Computed values

Mo$_{2}$S$_{2}$SeTe (P3m1), -1.2% biaxial strain in the (0001) plane; HSE06 hybrid DFT; calculated min. direct gap 0.883 eV
NaAgO (F$\bar{4}$3m), -1% biaxial strain in the (001) plane; DFT (PBEsol); mean atomic volume 14.3 Å³/atom; vs lab value: unstrained NaAgO (I-4m2): volume = 17.37 Å³/atom (diffraction)
Cs$_{2}$Ge$_{2}$Br$_{3}$I$_{3}$ (Cm); GW (G0W0 from PBEsol); calculated energy band gap 0.93 eV
PtFe$_{4}$ (I4/mmm); r2SCAN meta-GGA; magnetic moment per atom 2.36 Bohr magnetons per atom
ScIn$_{3}$O$_{6}$ (R3), +1.6% biaxial strain in the (0001) plane; LAK; calculated min. direct gap 2.803 eV
TiCoSi (P$\bar{6}$2m), -0.5% biaxial strain in the (0001) plane; SevenNet-0 (machine-learned potential) (remark: without LO-TO splitting); highest optical phonon frequency at Γ 397 cm^-1
Pd2Pb3 (P-3m1); DFT (PBEsol); mean atomic volume 23.1 Å³/atom
NbWReS$_{6}$, two-dimensional structure, +1% uniaxial strain in its plane, at right angles to a shortest lattice vector; DFT (PBE); calculated energy band gap 1.26 eV
Ti$_{3}$MoSi$_{3}$Ge (Pmm2), -1.2% biaxial strain in the (001) plane; DFT-LDA; density of states within about 0.2 eV of the Fermi energy 0.639 states/eV per atom
ZrGeSi4N8 (Pm); r2SCAN meta-GGA; mean atomic volume 11.8 Å³/atom
NiCu$_{4}$ (C2/m), -0.5% biaxial strain in the (100) plane; DFT-LDA; density of states within about 0.2 eV of the Fermi energy 0.427 states/eV per atom; energy relative to the unstrained structure 0.571 meV per atom; average in-plane stress (tensile positive) -1.572 GPa
stishovite (silicon(IV) oxide) (P4$_{2}$/mnm); rSCAN (remark: doubtful: it includes the strain energy of another functional's geometry); energy relative to the P41212 phase 114.6 meV per atom